Calculated properties

Q: What does HSE06+D3 give for a 2D form of ZrSn₂S₅Se (Cm) (2 ML)?
A: The computed smallest direct gap is 1.700 eV.

Task: estimate the r²SCAN+D3(BJ) result for BiSb₃S₂Te₄ (Pm).
Answer: computed smallest direct gap 0.501 eV

Task: estimate the GGA-PBEsol result for the (11-20) surface of YAlCO (P63mc) (3.4 Å film).
Answer: computed smallest direct gap 1.695 eV

Task: estimate the r²SCAN result for the (010) surface of cesium strontium lead selenide (Cs₂SrPb₂Se₄) (C2/m) (8.6 Å slab).
Answer: computed smallest direct gap 2.145 eV

Q: What does HSE12s give for cesium platinum nickel selenide (Cs₂Pt₂NiSe₄) (Fmmm)?
A: The computed smallest direct gap is 2.401 eV.

Task: estimate the HSE06+D3 result for a sheet of Sb6S4Te5 (C2/m) (1 layer).
Answer: computed smallest direct gap 1.200 eV

Task: estimate the r²SCAN result for the (001) surface of thallium iodide (TlI₃) (Pnma) (4.8 Å slab).
Answer: computed smallest direct gap 2.175 eV

Task: estimate the HSEsol result for the (010) surface of RbNbS3 (Cmc21) (12.2 Å film).
Answer: computed smallest direct gap 0.436 eV

Task: estimate the HSE result for the (001) surface of magnesium sulfide (MgS₂) (Pa3̄) (6.1 Å slab).
Answer: computed smallest direct gap 3.816 eV

Task: estimate the DFT-LDA result for RbIF (I4/mmm).
Answer: computed smallest direct gap 1.408 eV

Q: What does HSEsol give for CaO2 (Immm)?
A: The computed smallest direct gap is 4.619 eV.

Q: What does MS-PBEl give for tin platinum sulfide (Sn₃PtS₈) (P2/m)?
A: The computed smallest direct gap is 2.046 eV.

Task: estimate the MS0 result for a 2D form of ordered ReS₀.₅Se₁.₅ (P1̄) (3 ML).
Answer: computed smallest direct gap 1.392 eV

Q: What does GW (G0W0 from r²SCAN) give for the (100) surface of NaLiTe (P4/nmm) (9.0 Å film)?
A: The computed smallest direct gap is 3.965 eV.

Task: estimate the GGA-PBEsol result for AuSnSbTe₃ (P2₁/m).
Answer: computed smallest direct gap 0.627 eV

Task: estimate the HSE result for the (10-10) surface of MgHfN2 (R-3m) (3.7 Å film).
Answer: computed smallest direct gap 1.743 eV

Task: estimate the GLLB-SC result for a 2D form of ordered GeSe₀.₅Te₀.₅ (Pmc2₁) (1-layer slab).
Answer: computed smallest direct gap 1.535 eV

Q: What does BEEF-vdW give for the (11-20) surface of RbLi2AcBi2 (P-3m1) (9.8 Å film)?
A: The computed smallest direct gap is 0.526 eV.

Q: What does HSE give for the (010) surface of MgGa₂GeO₆ (C2/c) (10.4 Å slab)?
A: The computed smallest direct gap is 3.781 eV.

Task: estimate the HSE result for the (010) surface of FeRhS4 (P21/c) (11.0 Å film) (remark: doubtful).
Answer: computed smallest direct gap 1.025 eV and largest atomic spin magnetic moment 1.154 μ_B

Measurements on bulk TlCl (Pm-3m) find a smallest direct gap of 3.42 eV.
Task: estimate the evGW0@r²SCAN result for the (001) surface of thallium chloride (TlCl) (Fm3̄m) (12.7 Å slab).
Answer: computed smallest direct gap 5.412 eV

When bulk Sr3Al2O6 (Pa-3) is measured, the band gap is 6.3 eV.
Task: estimate the r²SCAN result for the (101) surface of strontium aluminum oxide (Sr₃Al₂O₆) (I4/mmm) (11.0 Å slab).
Answer: computed smallest direct gap 3.478 eV

Task: estimate the HSE result for the (101) surface of NaTlO2 (I41/amd) (4.3 Å film).
Answer: computed smallest direct gap 2.981 eV

Task: estimate the HSEsol result for a 2D form of titanium tin platinum sulfide (TiSnPtS₆) (Cm) (2 ML).
Answer: computed smallest direct gap 1.685 eV

In the lab, bulk GeAs2 (Pbam) shows a band gap of 1.06 eV.
Q: What does DFT-LDA give for a 2D form of GeAs₂ (Pbam) (2 ML)?
A: The computed smallest direct gap is 0.821 eV.

Q: What does HSE give for the (010) surface of Ca2CdSb2 (Pnma) (6.9 Å film)?
A: The computed smallest direct gap is 0.690 eV.

Task: estimate the HSE12s+SOC result for AlB2P2As (C2).
Answer: computed smallest direct gap 1.312 eV

Task: estimate the GGA-PBEsol result for Cs₂GeCl₄Br₂ (I4/mmm).
Answer: computed smallest direct gap 1.445 eV

Task: estimate the HSE result for molybdenum nitride (MoN₂) (P6̄m2).
Answer: computed smallest direct gap 1.780 eV

Task: estimate the r²SCAN result for calcium titanium fluoride (CaTiF₆) (C2/m).
Answer: computed smallest direct gap 5.390 eV

Q: What does HSE12s give for the (100) surface of rubidium potassium calcium hydride (RbKCaH₄) (I4mm) (6.6 Å slab)?
A: The computed smallest direct gap is 3.925 eV.

Q: What does GGA-PBEsol give for the (100) surface of RbO₄Br (Pnma) (14.1 Å slab)?
A: The computed smallest direct gap is 3.240 eV.